First-principles data

dicalcium germanate in P6_3mc, No. 186 by PBEsol → computed band gap Eg 2.90 eV
Ga3AlP3Sb in P3m1, +3% biaxial strain in the (10-10) plane by PET-OMAD-S+D3(BJ) (machine-learned potential) → E_strain 16.36 meV atom⁻¹, mean biaxial stress (tension positive) 3.972 GPa
L1₁-ordered PtCu, (0001)-plane biaxial strain: +2% by PET-MAD-S 1.6 (machine-learned potential) → volume per atom 13.9 Å^3/atom
ordered In0.75Ga0.25Sb in P-43m, No. 215 by PBEsol → enthalpy of formation -0.09 eV/atom
K5Sr2Sb3 in I4/mmm, No. 139 by PBE → enthalpy of formation -0.62 eV/atom
Cs2RbTaSe8 in I-42m by LDA → direction-averaged hole mass mh (harmonic mean) 1.066 m₀, Voigt–Reuss–Hill shear modulus 9.58 GPa, Hill Young's modulus EH 25.30 GPa, c11 43.03 GPa, c12 19.31 GPa
TiSn3S8 in R-3m, No. 166, (0001)-plane biaxial strain: +2.25% by SevenNet-l3i5 (machine-learned potential) → E_strain 5.509 meV atom⁻¹, mean biaxial stress (tension positive) 1.583 GPa
beta-manganese(IV) oxide by PBEsol → volume per atom 9.0 Å^3/atom [experiment: volume 9.21 Å³/atom (diffraction)]
Fe2Rh3B2C2 in P6_3/mmc, No. 194 by PBE → volume per atom 9.9 Å^3/atom
NaCl-type sodium iodide, under uniaxial strain of -3% in the [111] direction by PBE+D3 → direction-averaged hole mass mh (harmonic mean) 0.746 m₀, E_strain 1.714 meV atom⁻¹, σ_uniaxial (tensile > 0) -0.542 GPa
magnesium tin nitride in P3m1, No. 156 by PBEsol+D3(BJ) → c44 46.89 GPa
cubic perovskite calcium hafnium oxide, under 6 GPa by GW (G₀W₀@LDA) → computed Eg^dir 5.873 eV
theta-aluminium oxide by r2SCAN → lowest optical phonon frequency at Γ (imaginary shown as negative) 200.4 cm⁻¹
NiAs-type SnCu by PBE → volume per atom 19.4 Å^3/atom [experiment: volume 19.33 Å³/atom (diffraction)]
Sr2TiPbO6 in P4/mmm, No. 123 by PBE → lowest optical phonon frequency at Γ (imaginary shown as negative) -284.4 cm⁻¹
strontium titanium oxide in P4mm, No. 99 by PBEsol → enthalpy of formation -3.28 eV/atom [experiment: SrTiO3 (Pm-3m): formation enthalpy -1671 kJ/mol (298 K, Kubaschewski's thermochemical tables)]
Ga2NP in R3m, No. 160, keeping the Al2NP lattice by PBE+D3(BJ) → DOS near EF (about ±0.2 eV) 0.074 states/eV per atom
CdPbSn in Fmmm, No. 69 by LDA → enthalpy of formation 0.05 eV/atom
MnFe2PtPd8 in Pmm2, No. 25, keeping the MnFe2PtNi8 lattice by LDA → magnetization M 0.93 Bohr magnetons per atom
GeSb2SeTe3, sheet, +2% biaxial strain in its plane by PBE+D2 (remark: doubtful) → ionization potential 4.67 eV
MoSSe in P-6m2, No. 187 by HSE06@PBE → computed Eg^dir 1.351 eV
YIn2GaO6 in R3, No. 146 by MACE-MPA-0 (machine-learned potential) → c44 56.09 GPa, νH 0.324, longitudinal wave speed cL in a polycrystal 5.950 km/s, aggregate shear-wave velocity VS 3.033 km/s, θD from elastic constants 433.2 K
Ba2TiSnO6 in Fm-3m, No. 225 by rigid-ion Morse (force field) → lowest optical phonon frequency at Γ (imaginary shown as negative) 125.4 cm⁻¹
ordered In0.5Ga0.25Al0.25O in P-3m1, No. 164 by LDA → enthalpy of formation -2.06 eV/atom
chalcopyrite AgGaS2 in I-42d by PET-OMat-S (machine-learned potential) (remark: without LO-TO splitting) → highest phonon wavenumber at q = 0 (without LO–TO splitting) 333 cm⁻¹ [experiment: highest zone-centre phonon 368 cm⁻¹ (a transverse E mode)]
Sr3CdFe2O6 in C2/m, No. 12, (100)-plane biaxial strain: +0.8% by PBE → volume per atom 14.7 Å^3/atom
BaSrRu2O6 in Amm2, +1.5% biaxial strain in the (100) plane by MACE-MPA-0 (machine-learned potential) → volume per atom 13.4 Å^3/atom
ordered ScIn0.5Ga0.5O3 in P-3m1, No. 164 by MACE-MPA-0+D3(BJ) (machine-learned potential) → c44 65.58 GPa
ordered In0.5Al0.5Te in R-3m, No. 166, under uniaxial strain of +1.2% in the [11-20] direction by PBE → volume per atom 29.3 Å^3/atom
RhCo11 in Pmm2, No. 25, under 5 GPa by PBEsol → magnetization M 1.48 Bohr magnetons per atom
AuScO2 in P4/mmm, No. 123 by r2SCAN (remark: doubtful: it includes the strain energy of another functional's geometry) → enthalpy of formation -1.51 eV/atom
B1 indium mononitride by LDA → longitudinal wave speed cL in a polycrystal 6.220 km/s, aggregate shear-wave velocity VS 3.576 km/s, θD from elastic constants 509.5 K [experiment: InN (P63mc): Debye temperature 660 K (calorimetric, fit over narrow temperature range, heat capacity Debye fit)]